Simulation summary

- (112)-oriented MoTh₂N₃ surface [Immm, #71]: r2SCAN surface energy 1.6 J/m2
- Ba₂₄IrB₈O₂₄P₇ [P3m1, #156]: r2SCAN volume 22 Å³/atom
- NbN [P-62m, #189]: r2SCAN shear modulus 177 GPa, Young's modulus 444 GPa [lab value: NbN (hexagonal epsilon-NbN, P63/mmc): shear modulus 200.5 GPa (ceramic, 300 K, ultrasonic interferometry); NbN (phase not stated): Young's modulus 493 GPa]
- RuAl₃O₆ [R32, #155]: HSE06 computed band gap 2.3 eV
- (201)-oriented Cd₃SiO₅ surface [P4/nmm, #129]: r2SCAN surface energy 1.1 J/m2
- Os₂Ti₅O₂ [P4/mmm, #123]: r2SCAN formation energy -1.6 eV/atom
- (10-14)-oriented Cu₃S₂ surface [R32, #155]: RPBE adsorption energy of H by RPBE -0.05 eV
- AlInP₂ [I-42d, #122]: HSE06+D3 formation energy -0.5 eV/atom
- InY₃N [Pm-3m, #221]: r2SCAN volume 22 Å³/atom
- AuTaTi₂C₂ [P6₃/mmc, #194]: r2SCAN magnetic moment 0.0 μB/atom
- AgNO3 [Pbca], (010) surface: r2SCAN+rVV10 surface energy 0.5 J/m2
- CdK₆As₂Se [R-3m, #166]: r2SCAN electronic permittivity by r2SCAN 4.04
- TlRu₁₁O₄₇I [P1, #1]: optB86b-vdW volume 16 Å³/atom
- Cu₂O [Pn-3m, #224]: r2SCAN+U density 6.12 g/cm³, energy above competing phases -25 meV/atom [lab value: density 6.14 g/cm³ (298 K)]
- In₂TlHgP₄ [I-42m, #121]: r2SCAN+rVV10 computed band gap 0.0 eV
- Al₂NaO₂N [P6₃/mmc, #194], face: (0 0 1): r2SCAN, with faces that a learned potential relaxed and DFT didn't formation energy of a 5 nm particle, from slabs that a learned potential relaxed and DFT didn't -2.217 eV per atom
- CuAgBaSiSe₄ [I-4, #82]: r2SCAN density 5.40 g/cm³, energy above competing phases 23 meV/atom, cohesive energy 3.85 eV/atom
- Ti₂Cr₂O₇ [P-1, #2]: r2SCAN+U density 4.59 g/cm³, energy above competing phases 17 meV/atom
- Au₃Ti₂N [P-3m1, #164]: r2SCAN volume 15 Å³/atom
- Sn₄Ga₅Ti₁₅ [Cmcm, #63]: r2SCAN formation energy -0.4 eV/atom
- Hf₄KN₅ [R-3m, #166]: r2SCAN density 10.57 g/cm³, energy above competing phases 23 meV/atom, cohesive energy 6.73 eV/atom, states at Fermi level 0.15 per eV per atom
- Be₁₀Cd₈Mg₂Se₁₅S₅ [Pc, #7]: r2SCAN+rVV10 formation energy -0.9 eV/atom
- CuKRb₄O₃ [Immm, #71]: r2SCAN+rVV10 shear modulus 8.4 GPa, Young's modulus 23.2 GPa
- (130)-oriented AlCrSb₂ surface [Imm2, #44]: r2SCAN+rVV10 surface energy 0.9 J/m2